Calculated properties

Q: What does r²SCAN+rVV10 give for C$_{18}$H$_{18}$Cl$_{2}$O (space group P-1)?
A: The cell volume per atom is 9.5 Å³/atom.

Task: estimate the r2SCAN result for Na2LiP3O9·4H2O (space group P-1).
Answer: cell volume per atom 10.5 Å³/atom
Experiment gives it a volume of 10.72 Å³/atom (diffraction).

Q: What does r²SCAN+rVV10 give for SrPtCl$_{6}$ (space group C2/c)?
A: The cell volume per atom is 24.9 Å³/atom.

Task: estimate the r2SCAN result for Y$_{8}$C$_{3}$Se$_{4}$S (space group R-3m).
Answer: cell volume per atom 20.8 Å³/atom

Q: What does r²SCAN+rVV10 give for Ba$_{2}$CaBi$_{2}$ (space group Ibam)?
A: The cell volume per atom is 43.3 Å³/atom.

Task: estimate the r2SCAN result for Ca$_{2}$C (space group P4/mmm).
Answer: cell volume per atom 28.4 Å³/atom

Task: estimate the r2SCAN result for ZrRhGe (space group P-62m).
Answer: cell volume per atom 16.9 Å³/atom

Task: estimate the r²SCAN+U result for BiMg$_{2}$CrO$_{6}$ (space group Cmcm).
Answer: cell volume per atom 13.2 Å³/atom

Q: What does r²SCAN+rVV10 give for AcI$_{2}$Cl (space group Cmcm)?
A: The cell volume per atom is 38.9 Å³/atom.

Task: estimate the r2SCAN result for ordered Ba$_{0.5}$Sr$_{0.5}$MgIn (space group P-3m1).
Answer: cell volume per atom 33.0 Å³/atom

Task: estimate the r2SCAN result for ordered K$_{0.5}$Na$_{0.5}$GaH$_{4}$ (space group R-3m).
Answer: cell volume per atom 13.3 Å³/atom

Q: What does r2SCAN give for MgAu$_{4}$ (space group Imma)?
A: The cell volume per atom is 17.7 Å³/atom.

Task: estimate the r2SCAN result for ZrSiSb$_{2}$ (space group Pm).
Answer: cell volume per atom 22.5 Å³/atom

Q: What does r²SCAN+rVV10 give for NaMgBi (space group P4/nmm)?
A: The cell volume per atom is 28.4 Å³/atom.

Task: estimate the r²SCAN+rVV10 result for C$_{8}$H$_{14}$N$_{18}$ (space group P2$_{1}$/c).
Answer: cell volume per atom 9.3 Å³/atom
Experiment gives it a volume of 9.83 Å³/atom (200 K, diffraction).

Q: What does r2SCAN give for La2Au3Ge (space group Fmmm)?
A: The cell volume per atom is 24.1 Å³/atom.